Y2Mn12As7 (P-3, #147) by PBE → formation energy -0.3 eV/atom
Dy2IrNi (Fm-3m, #225) by PBE → net magnetic moment 2.4 μB/atom
Sc4AlGaN6 (C2/m, #12) by PBEsol0 → calculated smallest direct gap 3.367 eV
WMoS4, atomically thin sheet by PBE → ionization energy 5.8 eV
hexagonal La2O3 by PBE → elastic constant C33 129.5 GPa, elastic constant C44 56.31 GPa, Poisson's ratio (Hill average) 0.355, longitudinal speed of sound in a polycrystal 5.006 km/s, transverse speed of sound in a polycrystal 2.376 km/s, elastic Debye temperature 311.9 K; vs expt.: Debye temperature = 433 K
Pb3GeSSe2Te, atomically thin sheet by HSE06 → calculated band gap 1.6 eV
YIn2AlO6 (R3, #146) by AM05 → mean electron effective mass 0.31 m_e
ZnSiO3 (Pnma, #62) by r2SCAN → hole mass (harmonic mean over directions) 2.086 m_e
TlGa3AlP5 (R3m, #160) by r2SCAN → hole mass (harmonic mean over directions) 0.267 m_e
K2Na3I5 (I4/mmm, #139) by PBEsol → elastic Debye temperature 144.4 K
HfSi (Fm-3m, #225) by MACE-MPA-0 (machine-learned potential) → energy relative to the Pnma structure 264.3 meV/atom
KCdI3 (Pm-3m, #221) by r2SCAN → calculated smallest direct gap 0.672 eV
TlGaF4 (I-4m2, #119) by PET-MAD-S 1.6 (machine-learned potential) → shear modulus (Hill average) 10.78 GPa, Young's modulus (Hill average) 28.60 GPa, elastic constant C11 47.69 GPa, elastic constant C12 16.70 GPa, elastic constant C13 20.63 GPa, elastic constant C33 36.52 GPa
HfTaNb2C4 (Cmmm, #65), at 4.5 GPa by PBE → density of states within about 0.2 eV of the Fermi level 0.327 states/eV per atom
NbMn2Al (Fm-3m) by PBEsol (remark: without LO-TO splitting) → highest zone-center phonon frequency 348 cm-1
HfNbO4 (P-4m2, #115), -3.6% uniaxial deformation along [110], cell otherwise fixed by PBE (remark: doubtful) → energy relative to the unstrained cell 20.70 meV/atom
GeSi5 (I-4m2, #119) by PBEsol+SOC → calculated band gap 0.4 eV
Ag3Sn4 (Amm2, #38) by PBEsol → formation energy 0.0 eV/atom
Ge3Si5 (Pm, #6), -2.4% uniaxial deformation along [100] by GFN1-xTB (tight binding) → energy relative to the unstrained cell 4.736 meV/atom, uniaxial stress, positive in tension -2.748 GPa
Ti3Mo3C2N4 (P3m1, #156) by r2SCAN → volume 10 Å³/atom
CrFe2 (Fmmm), +0.5% biaxial strain in the (001) plane by PBEsol → volume 11 Å³/atom
MoSeTe (P-6m2, #187) by LDA → calculated band gap 0.6 eV
Fe6BC (Pmc21, #26) by PBE → net magnetic moment 1.4 μB/atom
TaNb3VN5 (Cm, #8), (001) in-plane biaxial strain of -3.6% by PBEsol → volume 10 Å³/atom
elpasolite Cs2LiYCl6 (Fm-3m), at 3 GPa by PET-OMat-S+D3(BJ) (machine-learned potential) → volume 26 Å³/atom; vs expt.: Cs2LiYCl6 (Fm-3m) at ambient pressure: volume = 28.82 Å³/atom (diffraction)
AgBiSe2 (R-3m) by PBEsol → density 6.227 g/cm³, mean distance to the nearest neighbour 2.551 Å, lattice constant a 4.284 Å, lattice constant c 23.89 Å, mean distance from the Se site to its first shell of neighbours 2.428 Å; vs expt.: AgBiSe2 (room-temperature phase, hexagonal, P-3m1): density = 7.94 g/cm³ (298 K, X-ray)
AuCu9Sn2 (P3m1) by PBE → formation energy 0.2 eV/atom
hexagonal close-packed Zr, +1% uniaxial deformation along [11-20] by PBE (remark: without LO-TO splitting) → highest zone-center phonon frequency 149 cm-1
Ni5Pd (P-3m1, #164) by PBEsol → net magnetic moment 0.6 μB/atom
TiMoN2 (P-3m1, #164), (0001) in-plane biaxial strain of +1.5%, no out-of-plane cell relaxation by r2SCAN → mean Fermi velocity 3.373 10⁵ m/s, energy relative to the unstrained cell 9.154 meV/atom, mean in-plane stress, positive in tension 10.14 GPa
Ta3NbO10 (Pm, #6) by PBE → shortest distance from O to its first shell of neighbours 1.798 Å, longest distance from O to its first shell of neighbours 2.239 Å
wurtzite AlSb by PBE → calculated band gap 0.9 eV; vs expt.: AlSb (F-43m): band gap = 1.6 eV